Simulation summary

| compound | symmetry | system | experiment | functional | result |
|---|---|---|---|---|---|
| CaMgTi2O6 | Imm2 | - | - | rigid-ion Morse (force field) | VRH shear modulus G 96.29 GPa; Young's modulus E in the Hill approximation 246.3 GPa; isotropic Poisson ratio (VRH) 0.279; polycrystalline P-wave velocity 8.949 km s⁻¹; vt (polycrystal) 4.953 km s⁻¹; Debye temperature ΘD from the average sound velocity 742.4 K |
| AgAl5Te8 | F-43m | - | - | PET-MAD-S 1.6 (machine-learned potential) | VRH shear modulus G 19.55 GPa; Young's modulus E in the Hill approximation 52.46 GPa; C11 66.90 GPa; C12 49.30 GPa; C44 33.10 GPa; isotropic Poisson ratio (VRH) 0.342 |
| SrMgO2 | Pnma | - | - | DFT (PBE) | VRH shear modulus G 44.72 GPa; Young's modulus E in the Hill approximation 109.4 GPa; largest normal-mode wavenumber at the simulation cell's Brillouin-zone center 639.4 cm^-1; isotropic Poisson ratio (VRH) 0.223; polycrystalline P-wave velocity 5.457 km s⁻¹; vt (polycrystal) 3.257 km s⁻¹ |
| h-BN | - | - | Young's modulus = 85.5 GPa (hexagonal, ceramic, 298 K, hot-pressed, parallel to pressing direction), Poisson's ratio = 0.1 (hexagonal, ceramic, hot isostatically pressed, porosity up to 2%); BN (zincblende, F-43m): shear modulus = 399 GPa (single crystal, Brillouin scattering) | rev-vdW-DF2 | VRH shear modulus G 92.93 GPa; Young's modulus E in the Hill approximation 227.8 GPa; ΔE relative to P-6m2 2.36 meV atom⁻¹; isotropic Poisson ratio (VRH) 0.226 |
| Na2BiNbO6 | R3 | - | - | DFT (PBEsol) | VRH shear modulus G 66.92 GPa; Young's modulus E in the Hill approximation 170.6 GPa; C11 230.2 GPa; C12 70.21 GPa; C13 88.52 GPa |
| LiCu2 | P-3m1 | - | - | PET-OMat-S (machine-learned potential) | VRH shear modulus G 28.27 GPa; Young's modulus E in the Hill approximation 76.33 GPa; C11 150.3 GPa; C12 72.41 GPa; C13 42.10 GPa; C33 152.0 GPa |
| Sc2SiO5 | Cmc2_1 | - | - | MACE-MPA-0 (machine-learned potential) | VRH shear modulus G 72.17 GPa; Young's modulus E in the Hill approximation 189.1 GPa; isotropic Poisson ratio (VRH) 0.310; polycrystalline P-wave velocity 8.638 km s⁻¹; vt (polycrystal) 4.535 km s⁻¹; Debye temperature ΘD from the average sound velocity 664.9 K |
| W3RuN4 | P3m1 | - | - | PET-OMat-S (machine-learned potential) | VRH shear modulus G 68.35 GPa; Young's modulus E in the Hill approximation 188.8 GPa; C11 324.0 GPa; C12 182.9 GPa; C13 221.8 GPa; C33 610.0 GPa |
| rutile SnO2 | - | initial structure: rutile | shear modulus = 98 GPa (polycrystal, ultrasonic), Young's modulus = 262 GPa (single crystal, Voigt-Reuss-Hill average of ultrasonic elastic constants), C11 = 262 GPa (single crystal, ultrasonic pulse superposition), C12 = 177 GPa (single crystal, ultrasonic pulse superposition), C13 = 155.5 GPa (cassiterite (rutile structure), 298 K), C33 = 449.6 GPa (single crystal) | MACE-MPA-0 (machine-learned potential) | VRH shear modulus G 84.54 GPa; Young's modulus E in the Hill approximation 218.2 GPa; C11 218.8 GPa; C12 139.3 GPa; C13 130.1 GPa; C33 355.1 GPa |
| calcite-type GaBO3 | R-3c | - | - | PET-OMat-S (machine-learned potential) | VRH shear modulus G 96.32 GPa; Young's modulus E in the Hill approximation 244.6 GPa; C11 400.1 GPa; C12 141.4 GPa; C13 81.60 GPa; C33 248.7 GPa |
| chalcopyrite MgSnAs2 | I-42d | - | - | r2SCAN meta-GGA | VRH shear modulus G 25.24 GPa; Young's modulus E in the Hill approximation 65.49 GPa; C11 75.69 GPa; C12 42.24 GPa; C13 43.73 GPa |
| ordered Si2.5Ge0.5C2 | Cm | - | - | PET-OMAD-S (machine-learned potential) | VRH shear modulus G 128.7 GPa; Young's modulus E in the Hill approximation 309.5 GPa |
| ZnGeN2 | P3m1 | - | - | PET-OMat-S (machine-learned potential) | VRH shear modulus G 80.03 GPa; Young's modulus E in the Hill approximation 202.2 GPa; C11 255.0 GPa; C12 99.24 GPa; C13 66.10 GPa; C33 309.1 GPa |
| ZnSnO3 | R32 | - | - | MACE-MPA-0 (machine-learned potential) | VRH shear modulus G 49.77 GPa; Young's modulus E in the Hill approximation 135.0 GPa; C11 246.5 GPa; C12 141.7 GPa; C13 101.0 GPa; C33 238.2 GPa |
| ordered Cd0.5Hg0.5Se | P-4m2 | - | - | r2SCAN+D3(BJ) | VRH shear modulus G 13.99 GPa; Young's modulus E in the Hill approximation 38.60 GPa; C11 77.55 GPa; C12 34.77 GPa; C13 48.14 GPa |
| ordered TaSi0.5Ge1.5 | Amm2 | - | - | PET-OMat-S (machine-learned potential) | VRH shear modulus G 98.39 GPa; Young's modulus E in the Hill approximation 241.3 GPa |